DFT results

We ran DFT-r2SCAN on Ti4Ge2N3 (space group No. 164) and found that its area-weighted mean surface energy from the Wulff construction is 1.13 J m-2, its percentage of total facet area from the dominant form in the equilibrium morphology is 39 %, its flatness of the crystal's equilibrium form is 1.75, its elongation of the Wulff polyhedron is 1, its equilibrium crystal shape (ECS) sphericity Ψ is 0.82 and its formation energy at a particle size of 5 nm is -1.242 eV/atom. When SrCa2(O2)3 (space group C2/c) is calculated with DFT-r2SCAN, the crystal density is 3.62 g/cm3, the energy relative to competing phases is 16 meV/atom and the E_coh is 4.68 eV/atom. We ran DFT-HSE06 on CsMgBeClF4 (space group No. 160) and found that its ΔEf is -3.1 eV/atom. We ran DFT-HSE06 on Mg9Sb2Te6 (space group No. 111) and found that its theoretical min. direct gap is 1.61 eV and its theoretical band gap including spin-orbit coupling is 1.39 eV. We ran r²SCAN+D4 on SiTeS (space group No. 14) and found that its ΔEf is -0.4 eV/atom. When RuRh7As4 (space group No. 215) is calculated with DFT-r2SCAN, the net spin moment is 0.0 μB/atom. When Mg2SnO4 (space group Pnma) is calculated with DFT-HSE06, the theoretical min. direct gap is 3.74 eV, the theoretical band gap including spin-orbit coupling is 3.74 eV, the crystal density is 4.69 g/cm3 and the energy relative to competing phases is 166 meV/atom. In experiments on Mg2SnO4 (Fd-3m), the density is 4.74 g/cm³. When Ir (space group No. 12) is calculated with DFT-r2SCAN, the ΔEf is 0.1 eV/atom. When cubic Cs2AgInCl6 is calculated with DD-r²SCANH with spin-orbit coupling, the theoretical bandgap is 3.8 eV. When Mo23Rh4Al3 (space group No. 129) is calculated with DFT-r2SCAN, the crystal density is 9.84 g/cm3, the energy relative to competing phases is 49 meV/atom, the E_coh is 5.60 eV/atom and the Fermi-level density of states is 0.58 per eV per atom. When zinc-blende BeSe (space group F-43m) is calculated with DFT-HSE06, the theoretical min. direct gap is 5.43 eV, the theoretical band gap including spin-orbit coupling is 3.32 eV, the crystal density is 4.28 g/cm3 and the energy relative to competing phases is -939 meV/atom. Experiment gives it a smallest direct gap of 5.5 eV (zincblende, direct gap at zone centre), a band gap of 4.2 eV and a density of 4.315 g/cm³ (sphalerite). We ran DFT-r2SCAN on KBaNb5O9 (space group No. 99) and found that its ΔEf is -2.7 eV/atom. When a (0001)-oriented NiCuGeAs surface (space group No. 166) is calculated with the study of adsorption in HSE06 (starting from r²SCAN+rVV10's structures), the HSE06 adsorption energy of COOH is -0.11 eV, the HSE06 adsorption energy of HCOO is -0.46 eV and the HSE06 adsorption energy difference (COOH minus HCOO) is 0.35 eV. When La2MgTe3Se (space group No. 62) is calculated with DFT-r2SCAN, the ΔEf is -1.7 eV/atom. We ran DFT-r2SCAN on pyrochlore Pb2Gd2O7 and found that its shear modulus is 76 GPa and its Young's modulus (Y) is 197 GPa. When a (100)-oriented Cu2Sb-type MnAlGe surface (space group No. 129) is calculated with DFT-r2SCAN, the WF is 4.6 eV. We ran r²SCAN+rVV10 on Ge3As2Te6 (space group No. 166) and found that its net spin moment is 0.0 μB/atom. When GeV2F12 (space group No. 4) is calculated with r²SCAN+U+rVV10, the compression modulus is 26 GPa. We ran HSEsol on BaTiO3 (space group No. 2) and found that its average volume per atom is 17 Å³/atom. In experiments on BaTiO3 (R3m), the volume is 12.84 Å³/atom (diffraction). When Nb3Al2C2 (space group No. 139) is calculated with DFT-r2SCAN, the shear modulus is 104 GPa and the Young's modulus (Y) is 264 GPa. When a neutral N monovacancy in Na6WN4 (space group No. 137) (N-rich chemical potentials) is calculated with DFT-r2SCAN, the formation enthalpy is 2.6 eV. We ran DFT-r2SCAN on the (010) surface of KCu2NbS4 (space group Ama2) and found that its γ_surf is 0.1 J m-2. We ran DFT-r2SCAN on Ni2GeP (space group No. 61) and found that its crystal density is 7.08 g/cm3, its energy relative to competing phases is 28 meV/atom, its E_coh is 4.49 eV/atom and its Fermi-level density of states is 0.47 per eV per atom. We ran DFT-r2SCAN on Li3PtAl (space group R3m) and found that its shear modulus is 27 GPa and its Young's modulus (Y) is 69 GPa.